LDA run on Ba2H3NO6 in P-62m, no. 189 finished: average electron effective mass = 3.42 m_0
GW (G0W0@LDA) run on Al3P2Sb in P3m1, no. 156 finished: computed band-gap energy = 0.67 eV
LDA run on BN in P-6m2, no. 187, uniaxially strained by -3% along [11-20] (remark: without LO-TO splitting) finished: highest-frequency Γ mode without LO–TO splitting = 1477 cm⁻¹; vs experimental value: unstrained BN (hexagonal layered (h-BN), P63/mmc): highest zone-centre phonon 1365 cm⁻¹ (powder, Raman spectroscopy)
PBE+D3(BJ) run on WMo3S4Se4 in P3m1, -1% biaxial strain in the (0001) plane finished: average electron effective mass = 0.55 m_0
AM05 run on HfZrCN in P-6m2, -1% biaxial strain in the (0001) plane finished: electronic DOS g(E_F) = 0.242 states/eV per atom, energy difference ΔE with respect to the unstrained lattice = 4.550 meV per atom, ⟨σ_∥⟩ (tension positive) = -6.087 GPa
PBE+D3(BJ) run on zinc-blende ZnSe in F-43m, +1% biaxial strain in the (111) plane finished: atomic volume = 22.9 Å³ per atom; vs experimental value: unstrained ZnSe (F-43m): volume 22.55 Å³/atom (diffraction)
rev-vdW-DF2 run on HfSSe in P-3m1, no. 164 finished: wavenumber of the lowest-lying optical phonon at the Brillouin zone centre (negative if imaginary) = 21.99 cm⁻¹
LDA run on AlB2As3 in Fmm2, no. 42 finished: enthalpy of formation = 0.47 eV per atom
GGA-PBEsol run on ordered Ga1.5Al0.5O3 in Cm, no. 8, biaxially strained by +0.8% in the (001) plane finished: longest Ga–neighbour distance in the first coordination sphere = 2.101 Å, lattice strain perpendicular to the (001) planes = -0.476 %
WC run on Al2CoCu in P4/mmm, no. 123 finished: computed band-gap energy = 0.00 eV
PBE+rVV10L run on In2Te2S, sheet finished: DOS within ~0.2 eV of E_F = 0.370 states/eV per atom
HSE06@PBE run on LiSbHf2O6 in I-42m, no. 121, external pressure of 2 GPa finished: computed band-gap energy = 2.74 eV
LDA run on MgSiAs2 in P3m1, no. 156 finished: enthalpy of formation = -0.11 eV per atom
PBE+D3(BJ) run on PtPb2 in I4/mmm, no. 139 finished: wavenumber of the lowest-lying optical phonon at the Brillouin zone centre (negative if imaginary) = 50.39 cm⁻¹
GGA-PBE run on HfOs in Pm-3m, -2% biaxial strain in the (111) plane finished: DOS within ~0.2 eV of E_F = 0.146 states/eV per atom, energy difference ΔE with respect to the unstrained lattice = 17.36 meV per atom, ⟨σ_∥⟩ (tension positive) = -8.272 GPa
GGA-PBEsol run on ordered Hg0.5Zn0.5S in P63mc, no. 186 finished: atomic volume = 22.1 Å³ per atom
LDA run on RuCoPd2Si8 in P2/m finished: theoretical density = 5.761 g/cm3, avg. NN distance r_NN = 2.337 Å, lattice constant a = 6.847 Å, length of lattice vector b = 3.887 Å, unit-cell edge length c = 6.897 Å, lattice parameter β (conventional cell) = 110.2 degrees
GGA-PBE run on Ta2NbN3 in P-6, no. 174, biaxially strained by -0.75% in the (10-10) plane finished: computed band-gap energy = 0.00 eV
PET-OMat-S (machine-learned potential) run on RuPtAgAl in P-43m, no. 215 finished: atomic volume = 15.2 Å³ per atom
MACE-MPA-0 (machine-learned potential) run on La2ScAlO6 in I4/m finished: atomic volume = 12.2 Å³ per atom
SevenNet-l3i5 (machine-learned potential) run on Hg2PCl in R3m, no. 160 finished: wavenumber of the lowest-lying optical phonon at the Brillouin zone centre (negative if imaginary) = 25.37 cm⁻¹
r²SCAN run on ordered PbSnSe1.5S0.5 in I4/mmm, no. 139 finished: lattice constant a = 6.051 Å, unit-cell edge length c = 12.12 Å, theoretical density = 6.889 g/cm3, avg. NN distance r_NN = 2.997 Å, shortest S–neighbor distance in the first coordination shell = 2.949 Å, longest S–neighbour distance in the first coordination sphere = 3.025 Å
rev-vdW-DF2 run on MnPS3 in C2/m, -1.5% biaxial strain in the (001) plane finished: longest S–neighbour distance in the first coordination sphere = 2.038 Å, lattice strain perpendicular to the (001) planes = 0.619 %
GGA-PBEsol run on Ge2Sb2Te5 in Cm, no. 8, biaxially strained by +1% in the (001) plane finished: lattice constant a = 13.47 Å, length of lattice vector b = 6.040 Å, unit-cell edge length c = 9.470 Å, theoretical density = 6.266 g/cm3, avg. NN distance r_NN = 2.850 Å, shortest Ge–neighbor distance in the first coordination shell = 2.754 Å; vs experimental value: unstrained Ge2Sb2Te5 (phase not stated): density 6.15 g/cm³ (approximate)